First-principles data

At the PET-OMat-S (machine-learned potential) level, PbSnTeSe (P21/m) (+2.4% shear strain between [100] and [010]) (remark: without LO-TO splitting) shows an ω_max(Γ) of 120 1/cm. According to LDA, AgMnO2 (No. 12) (+2% biaxial (100) strain at constant perpendicular cell length) (remark: not the ground state) has a net spin moment of 0.99 μB/atom. According to HSE06, chalcopyrite ZnSiN2 (at 5 GPa) has a theoretical band-gap energy of 4.67 eV. At the PET-OMAD-S+D3(BJ) (machine-learned potential) level, Föppl-structure LiO (-0.5% [11-20] uniaxial strain) shows a mean atomic volume of 7.6 A^3/atom. In the lab, unstrained LiO (P63/mmc) shows a volume of 8.47 Å³/atom (diffraction). According to MACE-MPA-0 (machine-learned potential), MgGeSbAsO8 (No. 8) has a transverse acoustic velocity vT in polycrystalline form of 3.041 km/s and a Debye temperature from elastic constants of 433.3 K. At the BEEF-vdW level, CaMgLaAg (No. 99) shows a ΔHf of -0.20 eV/atom. At the HSE06 level, Pd2Cu2Zn (No. 139) (in the Pd2Au2Zn lattice) (remark: without LO-TO splitting) shows an ω_max(Γ) of 156 1/cm. According to PBEsol, YCo3NiSn (No. 10) has a bulk elastic modulus of 138 GPa. At the MACE-MPA-0 (machine-learned potential) level, LaMn2Sb2 (P-3m1) (remark: without LO-TO splitting) shows an ω_max(Γ) of 166 1/cm. According to HSE06, Li3VO4 (No. 12) has a calculated density of 3.431 g/cm3, a mean nearest-neighbour distance of 1.898 Å, an a-axis lattice constant of 9.599 Å, a lattice parameter b of 2.856 Å, a unit cell dimension c of 4.925 Å and a lattice parameter β (conventional cell) of 103.3 degrees. At the PBEsol level, CaAuAs (No. 189) shows a near-Fermi-level density of states (DOS, window half-width ≈ 0.2 eV) of 0.090 states/eV per atom and a total energy with respect to the P63mc structure of 36.85 meV/atom. At the PBEsol level, Ca2SeF2 (No. 139) shows a ΔHf of -3.13 eV/atom. At the r2SCAN level, HfRu4Pt (F-43m) shows a near-Fermi-level density of states (DOS, window half-width ≈ 0.2 eV) of 1.501 states/eV per atom. According to HSE06, Cu2ScAlSe4 (I-42m) has an electron band mass of 0.92 m_0. At the r2SCAN+D3(BJ)-ATM level, Sr3CaSO3 (Amm2) shows a mean atomic volume of 18.5 A^3/atom. According to PBEsol, hcp In (P63/mmc) (started as Cmcm) has a mean atomic volume of 25.8 A^3/atom. Experiment gives In (I4/mmm) a volume of 26.14 Å³/atom (diffraction). According to HSE06, Na2AgAsS4 (I-4) has a theoretical minimum direct band gap of 2.392 eV and a directional harmonic mean hole mass ⟨1/mh*⟩⁻¹ of 0.992 m_0. According to HSE06, C11b Cr2Al (No. 139) (biaxial ε∥ = -0.8%, (110) plane) has a theoretical band-gap energy of 0.00 eV. According to AM05, Ti3Ru (No. 71) (remark: doubtful: it includes the strain energy of another functional's geometry) has a ΔHf of -0.38 eV/atom. At the rVV10 level, Tl2H2TeSe (P-1) (remark: doubtful: it relaxed to a cell whose proportions differ from the given one's by over 8%) shows a longitudinal wave velocity of the polycrystalline aggregate of 1.736 km/s, a transverse acoustic velocity vT in polycrystalline form of 0.991 km/s and a Debye temperature from elastic constants of 107.6 K. At the HSE06 level, Li5AlO4 (No. 10) shows a theoretical minimum direct band gap of 7.008 eV. At the MS1 level, NiCu (No. 141) (in the AuCu lattice) shows a net spin moment of 0.43 μB/atom. According to MACE-MPA-0 (machine-learned potential), Cs2LiAgThO4 (No. 8) (in the Rb2LiAgThO4 lattice) has a min. optical phonon freq. at Γ (imag. as negative) of 49.83 1/cm. According to vdW-DF-cx, ScZrNi2 (No. 38) has a near-Fermi-level density of states (DOS, window half-width ≈ 0.2 eV) of 0.722 states/eV per atom and a mean Fermi velocity ⟨vF⟩ of 3.176 10⁵ m/s. According to HSE12s, B2 RhAl (Pm-3m) has a theoretical band-gap energy of 0.00 eV. According to vdW-DF2, LiBS2 (No. 122) has a directional harmonic mean hole mass ⟨1/mh*⟩⁻¹ of 0.534 m_0, a Hill shear modulus of 40.83 GPa, a Hill Young's modulus EH of 102.2 GPa, a C11 of 124.4 GPa and a C12 of 28.12 GPa. According to GW (G0W0@HSE06), ordered Ba2.5Sr0.5BPO3 (No. 187) has a theoretical band-gap energy of 3.38 eV. At the PBEsol level, LaNi2Ag3 (No. 191) (remark: without LO-TO splitting) shows an ω_max(Γ) of 270 1/cm. According to PBEsol, CaIrSn (No. 129) (at 4.5 GPa) (remark: without LO-TO splitting) has an ω_max(Γ) of 227 1/cm. According to LDA, CoNi3In4 (No. 229) has a near-Fermi-level density of states (DOS, window half-width ≈ 0.2 eV) of 0.717 states/eV per atom, a degree of spin polarisation around EF of -13.96 % and a largest on-site spin moment of 0.244 Bohr magnetons. According to PBEsol, Gd2Si2O7 (No. 12) (at 5 GPa) has an a-axis lattice constant of 6.916 Å, a lattice parameter b of 8.890 Å, a unit cell dimension c of 4.686 Å, a calculated density of 5.666 g/cm3, a mean nearest-neighbour distance of 1.738 Å and a distance from oxygen to the closest atom in its first coordination shell of 1.618 Å. In the lab, Gd2Si2O7 (phase not stated) at ambient pressure shows a density of 5.34 g/cm³. According to PET-OMat-S+D3(BJ) (machine-learned potential), monoclinic Ag2CO3 (biaxial ε∥ = -0.75%, (010) plane) has a strain-induced change in total energy of 0.431 meV/atom and a mean in-plane stress (negative in compression) of -0.726 GPa.